DFT results

GGA-PBE gives a slab cut parallel to the (110) plane of AlP (about 8 Å thick) an a of 3.895 Å, a cell parameter along the b axis of 5.508 Å, an average nearest-neighbour interatomic distance of 2.346 Å and a separation of the outermost nuclei along the surface normal of 6.227 Å. GGA-PBEsol predicts that a P substitutional on O (P<sub>O</sub>) (next to 6 Mg) in ordered Mg<sub>0.75</sub>Cd<sub>0.125</sub>Zn<sub>0.125</sub>O in P4/mmm (1 in 16) has an a of 4.225 Å, a lattice parameter c of 9.901 Å, an average of the 6 shortest interatomic distances from the doping site of 2.560 Å and a volume change per atom of 10.10 %. GGA-PBE predicts that an O substitutional on N (O<sub>N</sub>) (site 1 of 8) in ordered Ge<sub>1.5</sub>Si<sub>1.5</sub>N<sub>4</sub> in Pm (1 in 16) has an a of 8.032 Å, a cell parameter along the b axis of 3.016 Å, a lattice parameter c of 7.869 Å, an average of the 3 shortest interatomic distances from the doping site of 1.882 Å and a volume change per atom of 1.882 %. r²SCAN gives PbK<sub>2</sub>PCl in Cmmm an a of 6.392 Å, a cell parameter along the b axis of 10.08 Å, a lattice parameter c of 5.182 Å, a ρ of 3.500 g cm⁻³, an average nearest-neighbour interatomic distance of 2.890 Å and a shortest nearest-neighbor distance of 2.591 Å. GGA-PBEsol predicts that a Zn substitutional on Cd (Zn<sub>Cd</sub>) (site 3 of 3) in ordered Cd<sub>0.5</sub>Hg<sub>0.5</sub>Te in Cm (1 in 9) has an a of 15.20 Å, a cell parameter along the b axis of 4.580 Å, a lattice parameter c of 12.96 Å, an average of the 4 shortest interatomic distances from the doping site of 2.656 Å and a volume change per atom of -1.121 %. GGA-PBE gives ordered Si<sub>0.5</sub>Ge<sub>0.5</sub> in Pm an a of 6.859 Å, a cell parameter along the b axis of 3.959 Å, a lattice parameter c of 13.00 Å, a ρ of 3.791 g cm⁻³, an average nearest-neighbour interatomic distance of 2.408 Å and a conventional unit cell angle β of 90.00 °. GGA-PBEsol predicts that ordered Cs<sub>0.5</sub>Rb<sub>0.5</sub>I in P4/mmm has an a of 6.285 Å and a lattice parameter c of 4.441 Å. GGA-PBE predicts that a slab cut parallel to the (110) plane of InAs (about 13 Å thick) has an a of 4.376 Å, a cell parameter along the b axis of 6.188 Å, an average nearest-neighbour interatomic distance of 2.663 Å and a separation of the outermost nuclei along the surface normal of 11.47 Å. GGA-PBEsol gives an In substitutional on Sn (In<sub>Sn</sub>) in rutile SnO<sub>2</sub> in P4<sub>2</sub>/mnm (1 in 8) an a of 4.802 Å, a lattice parameter c of 3.227 Å, an average of the 6 shortest interatomic distances from the doping site of 2.142 Å and a volume change per atom of 1.556 %. GGA-PBE gives ReWO<sub>6</sub> in P4/mmm an a of 3.807 Å and a lattice parameter c of 7.616 Å. GGA-PBE predicts that TaSiC2 in P63mc has an a of 3.239 Å and a lattice parameter c of 21.86 Å. GGA-PBEsol predicts that Fe<sub>2</sub>YSi<sub>2</sub> in I4/mmm has an a of 3.918 Å, a lattice parameter c of 9.434 Å, a ρ of 5.888 g cm⁻³, an average nearest-neighbour interatomic distance of 2.404 Å and a shortest nearest-neighbor distance of 2.243 Å. As measured, it has a = 3.91, c = 9.92 Å (powder). GGA-PBEsol gives Al<sub>2</sub>CoMn in P4/mmm an a of 2.795 Å, a lattice parameter c of 6.104 Å, a ρ of 5.845 g cm⁻³, an average nearest-neighbour interatomic distance of 2.468 Å and a shortest nearest-neighbor distance of 2.438 Å. GGA-PBEsol predicts that an Ag substitutional on Au (Ag<sub>Au</sub>) in AlGaAu in R-3m (1 in 8) has an a of 4.270 Å, a lattice parameter c of 20.92 Å, an average of the 8 shortest interatomic distances from the doping site of 2.615 Å and a volume change per atom of 0.019 %. r²SCAN gives TaTiSi<sub>4</sub> in F222 an a of 4.787 Å, a cell parameter along the b axis of 8.299 Å, a lattice parameter c of 8.588 Å, a ρ of 6.641 g cm⁻³, an average nearest-neighbour interatomic distance of 2.535 Å and a shortest nearest-neighbor distance of 2.514 Å. r²SCAN gives VTiGe<sub>4</sub> in F222 an a of 4.933 Å, a cell parameter along the b axis of 8.509 Å and a lattice parameter c of 8.651 Å. GGA-PBEsol gives a Bi substitutional on Hg (Bi<sub>Hg</sub>) (next to 4 S) in ordered HgS<sub>0.75</sub>Te<sub>0.25</sub> in P-4m2 (25% Bi) an a of 4.611 Å, a lattice parameter c of 11.19 Å, an average of the 4 shortest interatomic distances from the doping site of 2.699 Å and a volume change per atom of 7.551 %. r²SCAN predicts that a F substitutional on N (F<sub>N</sub>) in Ti<sub>2</sub>CN in R-3m (1 in 7) has an a of 3.036 Å, a lattice parameter c of 14.95 Å, an average of the 6 shortest interatomic distances from the doping site of 2.301 Å and a volume change per atom of 1.487 %. GGA-PBE predicts that a F substitutional on O (F<sub>O</sub>) (site 3 of 4) in Sn<sub>3</sub>HfO<sub>8</sub> in Pmmm (1 in 16) has an a of 3.271 Å, a cell parameter along the b axis of 6.855 Å, a lattice parameter c of 6.962 Å, an average of the 3 shortest interatomic distances from the doping site of 2.220 Å and a volume change per atom of 2.816 %. GGA-PBE gives a substitutional Se atom (Se<sub>S</sub>) in S in P3<sub>2</sub>21 (1 in 27) an a of 5.174 Å, a lattice parameter c of 4.427 Å, an average of the 2 shortest interatomic distances from the doping site of 2.231 Å and a volume change per atom of -0.024 %. r²SCAN predicts that a C substitutional on N (C<sub>N</sub>) in ordered Hf<sub>0.5</sub>Zr<sub>0.5</sub>N in P-6m2 (5.56% C) has an a of 3.165 Å, a lattice parameter c of 5.459 Å, an average of the 6 shortest interatomic distances from the doping site of 2.275 Å and a volume change per atom of 0.419 %. GGA-PBEsol gives an Al substitutional on Si (Al<sub>Si</sub>) (site 2 of 4) in PtTi<sub>3</sub>Si<sub>4</sub> in Pm (25% Al) an a of 5.127 Å, a cell parameter along the b axis of 3.765 Å, a lattice parameter c of 6.156 Å, an average of the 9 shortest interatomic distances from the doping site of 2.649 Å and a volume change per atom of 2.396 %. GGA-PBE gives SnCdTe<sub>3</sub> in R3m an a of 4.394 Å, a lattice parameter c of 27.70 Å, a ρ of 6.605 g cm⁻³, an average nearest-neighbour interatomic distance of 3.007 Å and a shortest nearest-neighbor distance of 2.920 Å. r²SCAN predicts that Ga substituting for Si (site 3 of 5) in Sn2Si5Ge7 in Cm (1 in 15) has an a of 6.971 Å, a cell parameter along the b axis of 4.023 Å, a lattice parameter c of 23.39 Å, an average of the 4 shortest interatomic distances from the doping site of 2.451 Å and a volume change per atom of 0.108 %. GGA-PBE predicts that a sheet of Ge2PBr has an a of 3.776 Å, a cell parameter along the b axis of 4.618 Å and a separation of the outermost nuclei along the surface normal of 8.653 Å. GGA-PBE gives P substituting for Se (site 3 of 3) in Pb6SSe5 in C2/m (20% P) an a of 22.60 Å, a cell parameter along the b axis of 4.293 Å, a lattice parameter c of 7.522 Å, an average of the 6 shortest interatomic distances from the doping site of 2.940 Å and a volume change per atom of -3.232 %. GGA-PBEsol predicts that a 2D slab of ordered Zr<sub>0.5</sub>Ti<sub>0.5</sub>TeSe has an a of 3.619 Å, a cell parameter along the b axis of 6.445 Å, an average nearest-neighbour interatomic distance of 2.648 Å, a separation of the outermost nuclei along the surface normal of 3.765 Å, an average distance d<sub>avg</sub> from Se to the 3 nearest atoms of 2.587 Å and an average distance d<sub>avg</sub> from Te to the 3 nearest atoms of 2.836 Å. r²SCAN gives rock-salt PbTe an a of 6.536 Å, a ρ of 7.965 g cm⁻³, an average nearest-neighbour interatomic distance of 3.268 Å and an average distance d<sub>avg</sub> from Te to the 6 nearest atoms of 3.268 Å. Experiment gives it a = 6.46 Å (single crystal, 300 K) and a density of 8.164 g/cm³ (altaite, 293 K). PBE+D3(BJ) predicts that ordered SnS<sub>1.5</sub>Se<sub>0.5</sub> in Pm has an a of 5.856 Å, a cell parameter along the b axis of 3.708 Å, a lattice parameter c of 6.414 Å, a ρ of 4.919 g cm⁻³, an average nearest-neighbour interatomic distance of 2.604 Å and a conventional unit cell angle β of 90.04 °. GGA-PBE predicts that AgLi<sub>2</sub>F<sub>5</sub> in Cmcm has an a of 4.637 Å, a cell parameter along the b axis of 10.29 Å, a lattice parameter c of 9.707 Å, a ρ of 3.108 g cm⁻³, an average nearest-neighbour interatomic distance of 1.898 Å and an average distance d<sub>avg</sub> from Ag to the 4 nearest atoms of 1.967 Å. GGA-PBEsol gives Au substituting for Ag (site 2 of 2) in 4H-Ag in P63/mmc (25% Au) an a of 2.872 Å, a lattice parameter c of 9.370 Å and an average of the 12 shortest interatomic distances from the doping site of 2.878 Å. PBE+D3(BJ) predicts that CdBr<sub>2</sub> in P-4m2 has an a of 4.122 Å, a lattice parameter c of 5.871 Å, a ρ of 4.530 g cm⁻³, an average nearest-neighbour interatomic distance of 2.626 Å and an average distance d<sub>avg</sub> from Br to the 2 nearest atoms of 2.626 Å. As measured, CdBr2 (C19, R-3m) has a density of 5.192 g/cm³.